Crystal	Space group	Case	Functional	Result	experimental value
SrAl<sub>2</sub>TiO<sub>6</sub>	I-42m	-	MACE-MPA-0 (machine-learned potential)	E<sub>form</sub> -2.94 eV/atom	-
rock-salt ScN	Fm-3m	+2% uniaxial strain along [001]	AM05	mean atomic volume 11.3 Å³/atom	unstrained ScN (Fm-3m): volume 10.94 Å³/atom (diffraction)